Measurements on Sb2Te2Se (alloy, R-3m) find a band gap of 0.24 eV (300 K, infrared transmission).
Q: What does hybrid DFT (HSE06) give for Sb2Te2Se (R-3m, rhombohedral)?
A: The computed energy band gap is 0.16 eV.

Task: estimate the anisotropic Eliashberg theory in PBEsol result for CaNiGeH (P4/nmm, tetragonal).
Answer: superconducting critical temperature Tc (anisotropic Migdal–Eliashberg) 0.2 K

Task: estimate the DFT (r2SCAN) result for Ca3YGeSi5 (Amm2, orthorhombic).
Answer: mass density 3.29 g cm⁻³, signed distance to the hull of all other phases (positive above) 28 meV per atom, cohesive energy Ec 4.33 eV per atom and electronic density of states at the Fermi level N(EF) 0.34 per eV per atom

Q: What does DFT-PBE give for GdInBi (P4/nmm, tetragonal)?
A: The V/N is 30.0 A^3/atom.

Task: estimate the DFT (r2SCAN) result for KTlFe2O4 (R-3).
Answer: net magnetization 0.00 μB/atom

Q: What does r2SCAN+rVV10 give for RbAlSe2 (I-42d, tetragonal)?
A: The net magnetization is 0.00 μB/atom.

Q: What does DFT (r2SCAN) give for Cu3AuSc4O12 (Pm, monoclinic)?
A: The formation enthalpy is -2.10 eV per atom.

Q: What does the Hubbard-I limit (on PBEsol, with multiplets scaled to measurement) give for Ba2EuO3 (R-3m, rhombohedral)?
A: The valence of the f ion in the Hubbard-I limit is 2.

As measured, Mo6Co7 (R-3m) has a volume of 12.90 Å³/atom (diffraction).
Task: estimate the DFT-PBE result for Mo6Co7 (R-3m).
Answer: V/N 12.7 A^3/atom

Experiment gives CoMoTeO6 (P21212) an ordered moment of 3.13 μB (for Co, 10 K, powder neutron diffraction).
Q: What does r2SCAN+U+rVV10 give for CoMoTeO6 (P21212, orthorhombic)?
A: The maximum local moment m_max is 2.61 Bohr magnetons, the spontaneous magnetization is 0.00 T and the ferromagnetic stabilization energy relative to the lowest competing magnetic order is -12 meV per magnetic atom.

Q: What does DFT (r2SCAN) give for La2SiO4(CN2) (P21/c, monoclinic)?
A: The formation enthalpy is -2.61 eV per atom.

Task: estimate the r2SCAN+U result for Fe3V2WO12 (Cc, monoclinic).
Answer: formation enthalpy -2.02 eV per atom

Task: estimate the PBE force theorem, Monte Carlo result for MnPd3H (Pm-3m) (transition: Curie).
Answer: force-theorem Curie point 271 K

Task: estimate the r2SCAN+rVV10 result for PaPS (I4/mmm, tetragonal).
Answer: formation enthalpy -1.55 eV per atom

In experiments on MoCl4 (α, P-31c), the density is 3.192 g/cm³.
Task: estimate the r2SCAN+U+rVV10 result for MoCl4 (P-1, triclinic).
Answer: mass density 3.21 g cm⁻³ and signed distance to the hull of all other phases (positive above) 35 meV per atom

Q: What does r2SCAN+rVV10 give for KAgSe (P63/mmc)?
A: The net magnetization is 0.00 μB/atom.

Task: estimate the DFT (r2SCAN) result for FeO2 (I-42d, tetragonal).
Answer: maximum local moment m_max 2.62 Bohr magnetons, spontaneous magnetization 0.00 T, absolute spin polarisation at the Fermi level 0.0 % and ferromagnetic stabilization energy relative to the lowest competing magnetic order -259 meV per magnetic atom

Q: What does r2SCAN+rVV10 give for CsCoTiO4 (Pmmn, orthorhombic)?
A: The formation enthalpy is -2.36 eV per atom.

Q: What does DFT-PBE give for TiNbO2 (R-3m)?
A: The net magnetization is 0.00 μB/atom.

Task: estimate the DFT-PBE result for LiPt2Al (Fm-3m, cubic).
Answer: V/N 13.6 A^3/atom

Q: What does DFT (r2SCAN) give for Ca5Al2As2S5 (P3m1, trigonal)?
A: The formation enthalpy is -1.89 eV per atom.

Task: estimate the r2SCAN+U result for Ni3Fe2TiO8 (P4332, cubic).
Answer: computed energy band gap 2.02 eV

Q: What does DD-r2SCANH with spin-orbit coupling give for KYTe2 (R-3m, rhombohedral)?
A: The computed energy band gap is 2.15 eV.

Task: estimate the DFT-PBE result for Li6CuO2(O2)4 (Cm).
Answer: V/N 9.3 A^3/atom

Task: estimate the r2SCAN+U result for K2NiF5 (P4/mmm).
Answer: mass density 3.00 g cm⁻³

Task: estimate the DFT (r2SCAN) result for Ho2SbTe (P-6m2, hexagonal) (remark: 4f moments left out).
Answer: net magnetization 0.00 μB/atom

Task: estimate the DFT (r2SCAN) result for B2S2O9 (C2, monoclinic).
Answer: V/N 11.1 A^3/atom

Q: What does DFT (r2SCAN) give for Ba2La2Co4O11 (Cmmm, orthorhombic)?
A: The maximum local moment m_max is 2.68 Bohr magnetons, the spontaneous magnetization is 0.00 T and the ferromagnetic stabilization energy relative to the lowest competing magnetic order is -134 meV per magnetic atom.

Q: What does hybrid DFT (HSE06) give for Rb2PtC4 (P-3m1, trigonal)?
A: The computed smallest valence-to-conduction band separation at the same k-point is 1.88 eV.

Q: What does DFT (r2SCAN) give for K2NaTlF6 (Fm-3m, cubic)?
A: The mass density is 4.24 g cm⁻³, the signed distance to the hull of all other phases (positive above) is 21 meV per atom and the cohesive energy Ec is 3.66 eV per atom.

Task: estimate the hybrid DFT (HSE06) result for Li4NCl (R-3m, rhombohedral).
Answer: computed smallest valence-to-conduction band separation at the same k-point 3.09 eV, mass density 1.72 g cm⁻³ and signed distance to the hull of all other phases (positive above) -8 meV per atom

Q: What does hybrid DFT (HSE06) give for Na2YBiS4 (C2, monoclinic)?
A: The computed smallest valence-to-conduction band separation at the same k-point is 1.58 eV.